At the r2SCAN level, KSbTe2 in P4mm shows a cell volume per atom of 39.5 Å³/atom.

At the HSE06 level, Y5GaN6 in P2/m, #10 shows a cell volume per atom of 13.8 Å³/atom.

According to optB88-vdW, Sc2PAs in R-3m, #166 has a cell volume per atom of 19.7 Å³/atom.

At the PET-OMat-S (machine-learned potential) level, TaMoGa in I4mm, #107 shows a cell volume per atom of 16.5 Å³/atom.

According to r2SCAN, B1 caesium fluoride ((001) biaxial strain, ε = +0.75%) has a cell volume per atom of 27.5 Å³/atom. In the lab, unstrained CsF (Fm-3m) shows a volume of 27.11 Å³/atom (diffraction).

According to HSE06, KCaBr3 in Cmcm has a cell volume per atom of 33.2 Å³/atom.

At the OFR2 level, Mg3YAu4 in P4/mmm, #123 shows a cell volume per atom of 18.7 Å³/atom.

At the PBEsol level, Si3C in Imm2 (-1.5% biaxial strain in the (001) plane) shows a cell volume per atom of 14.4 Å³/atom.